Q: What does DFT-PBEsol give for CdPd2La2 in P4/mbm?
A: The calculated density is 8.440 g/cm³, the avg. NN distance r_NN is 2.902 angstrom, the lattice parameter a is 7.749 angstrom, the unit-cell edge length c is 3.952 angstrom and the mean Cd-site bond distance (CN = 14) is 3.422 angstrom.

Q: What does DFT-PBEsol give for Ta in Fm-3m?
A: The calculated density is 16.50 g/cm³, the avg. NN distance r_NN is 2.953 angstrom, the lattice parameter a is 4.177 angstrom and the mean Ta-site bond distance (CN = 12) is 2.953 angstrom.
As measured, Ta (Im-3m) has a density of 16.654 g/cm³ (at STP).

Task: estimate the DFT-PBEsol result for SnMg2Se3 in Immm.
Answer: calculated density 4.945 g/cm³, avg. NN distance r_NN 2.747 angstrom, lattice parameter a 3.964 angstrom, length of lattice vector b 5.717 angstrom, unit-cell edge length c 11.98 angstrom and mean Se-site bond distance (CN = 6) 2.831 angstrom

Q: What does DFT (LDA) give for neodymium copper oxide in I4/mmm?
A: The calculated density is 8.014 g/cm³, the avg. NN distance r_NN is 2.128 angstrom, the lattice parameter a is 3.855 angstrom, the unit-cell edge length c is 11.60 angstrom and the mean Nd-site bond distance (CN = 4) is 2.279 angstrom.
Experiment gives it a density of 7.3 g/cm³ (tetragonal) and a = 3.944, c = 12.169 Å (tetragonal T' structure, single crystal, neutron diffraction).

Task: estimate the DFT-PBEsol result for InGaAlAs3 in P3m1.
Answer: calculated density 4.921 g/cm³, avg. NN distance r_NN 2.486 angstrom, lattice parameter a 4.094 angstrom, unit-cell edge length c 20.29 angstrom and mean As-site bond distance (CN = 4) 2.518 angstrom

Task: estimate the DFT-PBEsol result for NbN in P63mc.
Answer: calculated density 6.904 g/cm³, avg. NN distance r_NN 1.970 angstrom, lattice parameter a 3.154 angstrom, unit-cell edge length c 5.969 angstrom and minimum Nb–neighbor distance d_min 1.970 angstrom
In experiments on NbN (δ, cubic, B1 (rock-salt), Fm-3m), the density is 8.47 g/cm³ (calculated from X-ray lattice constants).

Q: What does DFT-PBEsol give for CSi11 in P3m1?
A: The calculated density is 2.417 g/cm³, the avg. NN distance r_NN is 2.234 angstrom, the lattice parameter a is 3.707 angstrom, the unit-cell edge length c is 18.53 angstrom and the mean C-site bond distance (CN = 4) is 2.135 angstrom.

Q: What does DFT (r2SCAN) give for HfSc4GeSi2O14 in Cm?
A: The calculated density is 4.288 g/cm³, the avg. NN distance r_NN is 1.785 angstrom, the lattice parameter a is 10.67 angstrom, the length of lattice vector b is 8.678 angstrom, the unit-cell edge length c is 6.535 angstrom and the β (conventional cell) is 114.5 deg.

Q: What does DFT-PBEsol give for ordered MgS0.8Te0.2 in I4/m?
A: The calculated density is 3.285 g/cm³, the avg. NN distance r_NN is 2.538 angstrom, the lattice parameter a is 8.423 angstrom, the unit-cell edge length c is 5.377 angstrom and the mean Mg-site bond distance (CN = 6) is 2.676 angstrom.

Task: estimate the DFT-PBE result for Al3NiRu2 in P-3m1.
Answer: calculated density 7.258 g/cm³, avg. NN distance r_NN 2.541 angstrom, lattice parameter a 4.200 angstrom, unit-cell edge length c 5.120 angstrom and mean Ni-site bond distance (CN = 8) 2.571 angstrom

Q: What does DFT (LDA) give for Al6SbAs5 in P3m1?
A: The calculated density is 3.879 g/cm³, the avg. NN distance r_NN is 2.458 angstrom, the lattice parameter a is 4.048 angstrom, the unit-cell edge length c is 19.85 angstrom and the mean Sb-site bond distance (CN = 4) is 2.582 angstrom.

Q: What does DFT (r2SCAN) give for Sc3YLu2O9 in P3m1?
A: The calculated density is 6.584 g/cm³, the avg. NN distance r_NN is 2.177 angstrom, the lattice parameter a is 3.503 angstrom, the unit-cell edge length c is 17.03 angstrom and the mean Lu-site bond distance (CN = 7) is 2.311 angstrom.

Task: estimate the DFT (r2SCAN) result for ZrAl2BaO6 in I-42m.
Answer: calculated density 5.861 g/cm³, avg. NN distance r_NN 2.017 angstrom, lattice parameter a 5.312 angstrom, unit-cell edge length c 7.602 angstrom and mean Zr-site bond distance (CN = 4) 2.130 angstrom

Task: estimate the DFT-PBE result for MnHfNi2O6 in R3 (remark: not the ground state).
Answer: calculated density 7.226 g/cm³, avg. NN distance r_NN 1.960 angstrom, lattice parameter a 5.081 angstrom, unit-cell edge length c 13.78 angstrom and mean Mn-site bond distance (CN = 6) 1.940 angstrom

Task: estimate the rev-vdW-DF2 result for ReMoTe4 in P-6m2.
Answer: calculated density 8.602 g/cm³, avg. NN distance r_NN 2.719 angstrom, lattice parameter a 3.588 angstrom, unit-cell edge length c 13.72 angstrom and mean Te-site bond distance (CN = 3) 2.719 angstrom

Q: What does DFT-PBE give for AuNi3Sn4 in C2/m?
A: The calculated density is 9.296 g/cm³, the avg. NN distance r_NN is 2.593 angstrom, the lattice parameter a is 12.56 angstrom, the length of lattice vector b is 4.099 angstrom, the unit-cell edge length c is 7.100 angstrom and the β (conventional cell) is 124.1 deg.